Simulation summary

According to DFT (r2SCAN), fluorite-type nickel disilicide has a volume of 13 Å3/atom. In the lab, it shows a volume of 13.17 Å³/atom (diffraction).
At the SevenNet-l3i5 (machine-learned potential) level, Fe2CoNi in Fm-3m (at 6 GPa) shows a volume of 10 Å3/atom.
According to DFT-PBE, In₂CuAg₅ in Pmm2, #25 (+3% [010] uniaxial strain) has a volume of 18 Å3/atom.
At the DFT-PBEsol level, Mn₄NiCuO₈ in F4̄3m, #216 shows a volume of 10 Å3/atom.
At the PBE+D3 level, zinc-blende indium phosphide in F4̄3m, #216 shows a volume of 26 Å3/atom. Experiment gives InP (F-43m) a volume of 25.03 Å³/atom (diffraction).
According to PET-OMAD-S (machine-learned potential), In₆PAs₅ in P3m1, #156 ((0001)-plane biaxial strain: +2.4%) has a volume of 29 Å3/atom.
At the DFT-PBEsol level, WHfO₄ in P4/mmm, #123 shows a volume of 10 Å3/atom.
According to DFT-PBE, Pr7Co2Ga3 in Cm has a volume of 26 Å3/atom.